DFT results

According to r2SCAN+rVV10, orthorhombic RbCuSe (space group #62) has a mean atomic volume of 28.7 A^3/atom.
According to r2SCAN+rVV10, a tetragonal PbHf2O6(110) slab (space group #136) has a specific surface energy of 1.36 J/m^2.
At the r2SCAN level, a cubic Sc3Ti4WTc4Ru4(100) slab (space group #225) shows a specific surface energy of 2.61 J/m^2.
According to the study of a defect in DD-RSH-CAM (with r2SCAN's lattice and size correction), a tellurium vacancy defect (v_Te) in orthorhombic AgZn2AlTe4 (space group #31) has a depth of the defect donor level below the conduction band edge (DD-RSH-CAM functional) of 1.62 eV, a defect acceptor ionization energy EA − EV from DD-RSH-CAM of 1.83 eV and a ΔE between deepest V_anion level and nearest band edge (DD-RSH-CAM) of 0.98 eV.
At the r2SCAN level, trigonal CoPt2 (space group #164) shows a modulus of rigidity of 92 GPa and a modulus of elasticity in tension of 244 GPa.
According to r2SCAN, orthorhombic La3BiO3 (space group #58) (nonmagnetic calculation) has a calculated density of 7.10 g/cm3 and an E_coh per atom of 6.25 eV atom⁻¹.
According to r2SCAN, monoclinic Hg2ReO5 (space group #14) has a mean atomic volume of 19.5 A^3/atom.
According to r2SCAN, triclinic Re2O7 (space group #2) has a calculated density of 5.95 g/cm3 and an E_coh per atom of 5.49 eV atom⁻¹. Measurements on Re2O7 (P212121) find a density of 6.1 g/cm³ (298 K). Measurements on Re2O7 (rhombic, P212121) find a cohesive energy of 5.2299 eV per atom (0 K).
According to r2SCAN+U, an orthorhombic ordered Ba0.5Sr2.5FeGaO6(111) slab (space group #38) has a specific surface energy of 0.84 J/m^2.
At the HSE06 level, trigonal Mg6Pd5HfBr36 (space group #150) shows a theoretical electronic band gap Eg with SOC included of 1.90 eV.
According to G0W0 with spin-orbit coupling, orthorhombic ordered ZnPdW1.5Mo0.5S8 (space group #35) has a theoretical E_gap of 2.23 eV.
At the r2SCAN level, trigonal Ca9Ir (space group #164) (remark: the magnetic order is undecided) shows a total magnetic moment per atom of 0.07 μ_B/atom.
According to r2SCAN, orthorhombic La2LuGa4AlO12 (space group #73) has a hydrogenic donor ionization energy ED of 31.8 meV, a donor Bohr radius of 15.4 Å and an effective static dielectric constant seen by a point charge of 14.6.
According to r2SCAN+rVV10, trigonal CsScPt3 (space group #164) has a calculated density of 7.38 g/cm3, an energy relative to competing phases of 271 meV per atom, an E_coh per atom of 5.29 eV atom⁻¹ and a D(EF) of 0.63 per eV per atom.
At the r2SCAN level, the (110) surface of antiperovskite Fe3InN (space group Pm-3m) shows a specific surface energy of 1.36 J/m^2.
At the r2SCAN level, the (010) surface of Nb2Ga2GeSi (space group Cmcm) shows a work function φ of 4.21 eV.
According to r2SCAN, tetragonal Cu3As (space group #139) has a bulk modulus K of 134 GPa.
According to HSE06, tetragonal ordered Cs0.4Li1.6Se0.6S0.4 (space group #139) has a theoretical minimum vertical gap between the valence and conduction bands of 3.31 eV, a theoretical electronic band gap Eg with SOC included of 3.20 eV, a calculated density of 3.21 g/cm3 and an energy relative to competing phases of 37 meV per atom.
At the r2SCAN level, a monoclinic Pr2Tm3Ru2(311) slab (space group #15) shows a specific surface energy of 1.13 J/m^2.
At the r2SCAN+rVV10 level, Sr5O4 (space group P4/nmm) shows a calculated density of 4.64 g/cm3, an energy relative to competing phases of 66 meV per atom, an E_coh per atom of 4.98 eV atom⁻¹ and a D(EF) of 0.09 per eV per atom.
At the r2SCAN+rVV10 level, tetragonal BaMg2Bi2 (space group #139) shows a mean atomic volume of 32.0 A^3/atom. In experiments on BaMg2Bi2 (P-3m1), the volume is 33.63 Å³/atom (diffraction).
According to G0W0 with spin-orbit coupling, orthorhombic Ba2ZnAlF9 (space group #62) has a theoretical E_gap of 10.39 eV.
According to r2SCAN+rVV10, a triclinic WO3(001) slab (remark: the crystal distorts in a learned potential) has an electron affinity χ from a semilocal functional of 6.22 eV and an ionisation energy I at the semilocal level of 8.49 eV. Experiment gives WO3 (P21/c) an electron affinity of 6.4 eV.
At the r2SCAN level, tetragonal SrCu2Si2 (space group #139) shows a modulus of rigidity of 62 GPa and a modulus of elasticity in tension of 152 GPa.
According to r2SCAN, NaLi5Ga7AlSb2Te12 (space group P1) has a mean atomic volume of 30.0 A^3/atom.
According to r2SCAN+rVV10, hexagonal InTaSe2 (space group #187) has a mean atomic volume of 23.4 A^3/atom.
At the r2SCAN level, orthorhombic EuB2O4 (space group #56) shows a VB1–VB2 splitting at the VBM of 0.01 eV and a closest approach in energy of the top valence band to the next lower band around the VBM of 0.00 eV.
According to r2SCAN, a trigonal Al3GeSe2(0001) slab (space group #157) has a specific surface energy of 0.03 J/m^2.
According to r2SCAN, hexagonal ThMg34B70 (space group #175) has a total magnetic moment per atom of 0.00 μ_B/atom.
At the r2SCAN level, tetragonal Ba8SiO6 (space group #139) shows a bulk modulus K of 54 GPa.
At the HSE06 level, cubic PbZn7Al16O32 (space group #215) shows a theoretical E_gap of 3.64 eV.
According to r2SCAN, orthorhombic La3Ni6Zn5 (space group #71) has a calculated density of 7.71 g/cm3, an energy relative to competing phases of 36 meV per atom, an E_coh per atom of 3.70 eV atom⁻¹ and a D(EF) of 0.60 per eV per atom.